First-principles data

1. NpRbS₂ (R-3m): HSE06 calculated electronic band gap 1.10 eV
2. Ba2AlSbTe5 (Pnma): HSE06 calculated electronic band gap 2.04 eV
3. HgY₂I₆ (P-31m): r2SCAN+rVV10 calculated electronic band gap 2.14 eV
4. SrSeO3 (P21/m): HSE06 calculated electronic band gap 5.15 eV
5. TcMg₃H₇ (P6₃/mmc): HSE06 calculated electronic band gap 3.80 eV
6. Ti2V2Mo3 (C2/m): r2SCAN calculated electronic band gap 0.00 eV
7. Cd₅MgP₂Cl₆ (P-3m1): HSE06 calculated electronic band gap 3.24 eV
8. Al₁₂CaSi₄O₂₇ (P-3): GW (G0W0 from r2SCAN) calculated electronic band gap 9.11 eV
9. Ni₂CoLa₂ (Immm): r2SCAN calculated electronic band gap 0.00 eV
10. Ag₂BaSiTe₂S₂ (C2): HSE06 calculated electronic band gap 1.52 eV
11. ZrPbLi₂F₈ (I-4): HSE06 calculated electronic band gap 6.71 eV
12. C₂₂H₁₆N₂O₁₂ (P-1): HSE06 calculated electronic band gap 4.25 eV
13. PbMnO₄B (Pnma): HSE06 calculated electronic band gap 2.29 eV
14. AuAgRh₂Mg₄ (R-3m): r2SCAN calculated electronic band gap 0.00 eV
15. C₁₄H₁₁NO₄ (C2/c): HSE06 calculated electronic band gap 2.89 eV
16. AmCr₂NaO₈ (I-4m2): HSE06 calculated electronic band gap 2.26 eV
17. Ti₄GeTe₈ (R3m): HSE06 calculated electronic band gap 0.00 eV
18. C15H11Cl2N3O2S (P-1): HSE06 calculated electronic band gap 3.69 eV
19. C18H20N2O6S2 (C2): HSE06 calculated electronic band gap 4.16 eV
20. K2NiF4-type HfSr₂O₄: HSE06 calculated electronic band gap 5.27 eV
21. AlCoCl₆ (C2): HSE06 calculated electronic band gap 3.41 eV
22. IrFeYGe₂ (I-4m2): HSE06 calculated electronic band gap 0.00 eV
23. GeV4Se4S4 (F-43m): HSE06 calculated electronic band gap 0.00 eV
24. NiRuZnGe (F-43m): HSE06 calculated electronic band gap 0.00 eV
25. Ta₂Cr₂O₁₁ (R-3m): HSE06 calculated electronic band gap 3.18 eV
26. RhHgLi₂F₈ (Cmmm): HSE06 calculated electronic band gap 2.03 eV
27. Ge₂B₂O₅ (P1): HSE06 calculated electronic band gap 4.36 eV
28. BiSnLa₂ (Cmcm): r2SCAN+rVV10 calculated electronic band gap 0.00 eV
29. CuBr (Fm-3m): r2SCAN calculated electronic band gap 0.63 eV; vs observed: CuBr (F-43m): band gap 3.07 eV
30. Sr2SnO(PO4)2 (C2/c): HSE06 calculated electronic band gap 5.56 eV
31. C26H10N4S4 (P-1): HSE06 calculated electronic band gap 0.93 eV
32. Ba2CaUO6 (P21/c): r2SCAN calculated electronic band gap 2.45 eV